DFT results

| compound | symmetry | theory | volume [Å^3/atom] | lab value |
|---|---|---|---|---|
| CuHgSeCl | Pbam | r2SCAN+D4 | 23.6 | volume = 23.54 Å³/atom (diffraction) |
| AsCs | P6̄2m | r2SCAN+rVV10 | 43.0 | - |
| sulvanite-type Cu₃NbS₄ | - | hybrid DFT (HSE06) | 21.5 | volume = 20.80 Å³/atom (294 K, diffraction) |
| KCN | Pmmn | DFT (r2SCAN) | 22.6 | - |
| Al₂IrRh₂Zn | P4/mmm | DFT (r2SCAN) | 13.3 | - |
| HgI₅Sc | I4̄ | r2SCAN+rVV10 | 37.4 | - |
| BiCsPbS₃ | P3m1 | r2SCAN+rVV10 | 29.1 | - |
| BiO₂Pb₂ | P2₁/m | rev-vdW-DF2 | 25.1 | - |
| HoLaO₂Te | I4mm | DFT (r2SCAN) | 20.6 | - |
| Rb2TlSn3F9 | P3c1 | DFT (r2SCAN) | 21.0 | - |
| IPb₃Te₃Tl | Pm3̄m | r2SCAN+rVV10 | 35.0 | - |
| O₈Pt₃Zn₂ | R3̄m | DFT (r2SCAN) | 11.5 | - |